{"compound": "MnFe₂O₂F₄", "space_group": "P4₂/mnm", "method": "r2SCAN+U+rVV10", "volume [Å³/atom]": 11.4}
{"compound": "RbCd4As3", "space_group": "R-3m", "method": "PBE", "energy of formation [eV/atom]": -0.25}
{"compound": "TcBe₂", "space_group": "P6₃/mmc", "method": "PBE", "density [g/cm³]": 6.59, "energy above competing phases [meV/atom]": -167, "cohesive energy [eV/atom]": 5.18, "states at Fermi level [per eV per atom]": 0.41}
{"compound": "NaNiO2", "space_group": "P21/c", "expt.": "NaNiO2 (monoclinic Jahn-Teller distorted layered structure, C2/m): ordered moment 1 μB (powder, for Ni, neutron diffraction)", "method": "r2SCAN+U", "remark": "the magnetic order is undecided", "largest atomic moment [μB]": 1.01, "magnetisation [T]": 0.00, "lead of parallel spins over the best other order [meV per magnetic atom]": -1}
{"compound": "ordered ZrI₁.₅Br₁.₅", "space_group": "P6̄2m", "method": "r2SCAN", "net moment [μB/atom]": 0.00}
{"compound": "ZrFe₄Co₈", "space_group": "I4/mmm", "method": "r2SCAN", "density [g/cm³]": 8.32, "energy above competing phases [meV/atom]": 101, "cohesive energy [eV/atom]": 4.89, "states at Fermi level [per eV per atom]": 0.78}
{"compound": "TiTaNb", "space_group": "I4mm", "method": "PBE", "density [g/cm³]": 9.98, "energy above competing phases [meV/atom]": 56, "cohesive energy [eV/atom]": 6.75, "states at Fermi level [per eV per atom]": 2.02}
{"compound": "Fe₂Sc₃Al₃O₁₂", "space_group": "Ia3̄d", "system": "compare: mixture", "method": "LDA against the same mixture", "energy in LDA above the mixture of its competing phases [meV per atom]": 168}